formula & symmetry & system & functional & remark & result & measured \\
\hline
rhombohedral ZnInAsSe & R3m, no. 160 & - & r2SCAN meta-GGA & - & harmonic average of the effective mass of holes over crystal directions 0.133 m_0 & - \\
GaCl2I & P-1 & - & MACE-MPA-0+D3(BJ) (machine-learned potential) & - & volume 32.8 Å^3/atom & - \\
orthorhombic cesium tin hydride (CsSnH) & Ama2, no. 40 & sheared by +0.75% between the [010] and [100] axes & r2SCAN meta-GGA & without LO-TO splitting & highest optical phonon frequency at Γ 1568 cm-1 & - \\
tetragonal Ta-Nb-Ru compound Ta$_5$NbRu$_2$ & I4/mmm, no. 139 & - & r²SCAN+SOC & - & volume 16.8 Å^3/atom & - \\
tetragonal Sn-Cu-In compound Sn$_2$CuIn & P4/mmm, no. 123 & - & DFT (PBEsol) & - & compression modulus 62 GPa & - \\
delta′-NbN & P63/mmc & -0.5% biaxial strain in the (11-20) plane & mBEEF & - & volume 10.4 Å^3/atom & unstrained NbN (P63/mmc): volume 10.55 Å³/atom (diffraction) \\
rhombohedral In$_2$Ga$_2$PAs$_3$ & R3m, no. 160 & +3% biaxial strain parallel to (10-10) & DFT (PBEsol) & - & total energy per atom referenced to zero strain 16.24 meV atom⁻¹; average in-plane normal stress (+ tensile, − compressive) 3.409 GPa & - \\
monoclinic nickel gallium sulfide (NiGa$_2$S$_4$) & C2/m, no. 12 & - & DFT-LDA & - & max. atomic spin moment m$_s$ 0.877 μ_B & - \\
trigonal Zr$_4$Ga$_2$CN & P-3m1, no. 164 & - & LAK & doubtful: the average over energy may be far from the value at the Fermi level itself, and can even change the other way & DOS near E$_F$ (about ±0.2 eV) 0.334 states/eV per atom & - \\
trigonal magnesium aluminum selenide (Mg$_2$Al$_2$Se$_5$) & P-3m1, no. 164 & - & TM & - & calculated E$_{gap}$ 1.64 eV & - \\
NaLiScMnSe4 & P2/m & - & HSE06 hybrid DFT & - & magnetic moment per atom 0.50 μ_B/atom & - \\
orthorhombic cesium indium bromide (CsInBr$_3$) & Imm2, no. 44 & - & r2SCAN meta-GGA & - & calculated E$_{gap}$ 3.11 eV & - \\
rhombohedral vanadium tin oxide (VSnO$_2$) & R-3m, no. 166 & - & SevenNet-l3i5 (machine-learned potential) & - & volume 14.4 Å^3/atom & - \\
trigonal TiP$_2$O$_6$F$_2$ & P-3, no. 147 & - & rVV10 & - & volume 13.2 Å^3/atom & - \\
monoclinic In$_2$Al$_4$As$_3$PSb$_2$ & C2, no. 5 & - & TPSS & doubtful & harmonic average of the effective mass of holes over crystal directions 0.168 m_0 & - \\
tetragonal Au-Zn-Al compound Au$_4$Zn$_2$Al & I4/mmm, no. 139 & - & DFT (PBEsol) & - & lowest optical phonon frequency at Γ (imaginary shown as negative) -27.18 cm-1 & - \\